Computed values

bcc V; r2SCAN+rVV10; atomic volume 13.2 Å3/atom; vs observed: volume = 13.83 Å³/atom (diffraction)
monoclinic Nb2O3 (C2/c); DFT-r2SCAN; crystallographic density Dx 6.87 g/cm3; energy relative to competing phases 39 meV atom⁻¹; crystal binding energy relative to isolated atoms 6.82 eV atom⁻¹; total density of states (TDOS) at EF 0.22 per eV per atom
monoclinic CaV3O8 (C2/m); harmonic phonons (r2SCAN, with PBEsol+U's Born charges); min ω_opt(Γ) (r2SCAN, < 0 if imaginary) 86 cm⁻¹; r2SCAN maximum zone-center phonon frequency without the nonanalytic correction 975 cm⁻¹; min. cell-doubling phonon freq. (r2SCAN, imaginary as negative) -36 cm⁻¹; most negative vibrational frequency with the r2SCAN meta-GGA (0 if all frequencies are real) -36 cm⁻¹; highest phonon frequency calculated with r2SCAN 1007 cm⁻¹
cubic Ag4Sn3Se8(111) surface (P4132); r2SCAN+rVV10; specific surface energy 0.60 J m-2